Calculated properties

Calculations on cubic GdNi4In (F-43m) with PBEsol yield a density of 9.956 g/cm³, a mean distance to the nearest neighbour of 2.591 Å, a lattice constant a of 6.967 Å and a mean distance from the Gd site to its 16 nearest neighbours of 2.922 Å. When it is measured, a = 7.072 Å (polycrystal, powder X-ray diffraction).
With MS0, we obtain for monoclinic Ru3Pt2Ag (Cm) (+1% (001) biaxial strain, out-of-plane dimension fixed) a density of states within about 0.2 eV of the Fermi level of 1.091 states/eV per atom.
Calculations on trigonal MnBi2O6 (P-31m) (keeping the MgBi2O6 lattice) with PBEsol+U yield a density of states within about 0.2 eV of the Fermi level of 0.377 states/eV per atom, a spin polarisation near the Fermi level of -11.12 % and a largest spin moment on one atom of 3.437 μB.
Calculations on tetragonal Co7Ir (P4/mmm) with r2SCAN (remark: doubtful: it relaxed to a cell whose proportions differ from the given one's by over 8%) yield a volume of 11.6 Å³ per atom.